Simulation summary

cubic trimanganese silicide (Fm-3m)
functional: MACE-MPA-0 (a learned potential that was trained on PBE), at its own relaxed structure and not DFT's
volume: 10.9 Å³/atom
experiment: volume 11.71 Å³/atom (diffraction)

hcp Sc (P63/mmc)
functional: MS2
net magnetic moment: 0.59 μB/atom

TbScO3 (Pnma)
functional: PBEsol
lattice constant a: 5.698 Å
lattice constant b: 7.873 Å
lattice constant c: 5.405 Å
experiment: a = 5.723 Å (Pbnm b, on the paper's own axes)

Ba2ZnWO6 (Fm-3m)
functional: vdW-DF2
volume: 14.6 Å³/atom
experiment: volume 13.37 Å³/atom (diffraction)

hexagonal potassium enneahydridorhenate (P-62m)
functional: r²SCAN+D4
calculated least direct gap: 5.74 eV

A-type dicerium trioxide, lattice parameters and atomic positions from r2SCAN+U
functional: B3LYP
calculated band gap: 3.21 eV
experiment: band gap 2.4 eV

K4Nb2S11 (Pca21)
functional: AM05
calculated least direct gap: 1.42 eV

tetragonal Rh2GdSi2 (I4/mmm)
functional: B3LYP
lattice constant a: 4.096 Å
lattice constant c: 10.075 Å
experiment: a = 4.042, c = 9.986 Å (ThCr2Si2-type tetragonal, powder X-ray diffraction)

monoclinic Pb2NbO8Se2Cl (P21)
functional: vdW-DF2
lattice constant a: 8.814 Å
lattice constant b: 5.569 Å
lattice constant c: 11.035 Å
cell angle β: 111.93 degrees

pyrophanite (MnTiO3) (R-3)
functional: PBE0
remark: in its own antiferromagnetic order
net magnetic moment: 0.00 μB/atom

UAl3 (Pm-3m)
functional: HSE06+D3
remark: in its own antiferromagnetic order
net magnetic moment: 0.00 μB/atom

orthorhombic perovskite silver metaniobate (Pbcm), structure relaxed at the r²SCAN level
functional: G0W0 from r²SCAN
calculated least direct gap: 3.38 eV
experiment: optical gap 2.8 eV (roughly, at an unstated temperature, by optical absorption, on a polycrystal)

CuSCN (Pbca), on the r2SCAN structure
functional: DD-r²SCANH with spin-orbit coupling
calculated least direct gap: 4.31 eV
experiment: CuSCN (rhombohedral beta-CuSCN, R3m): smallest direct gap 3.84 eV (film, UV-vis absorption)

IrSb3 (Im-3)
functional: HSE06, corrected for spin-orbit coupling
calculated least direct gap: 0.75 eV

Ba (Im-3m)
functional: revTPSS
volume: 61.6 Å³/atom
experiment: volume 62.50 Å³/atom (5 K, diffraction)

Rb3Ta2AsS11 (Cc)
functional: r²SCAN+D3
formation energy: -1.00 eV/atom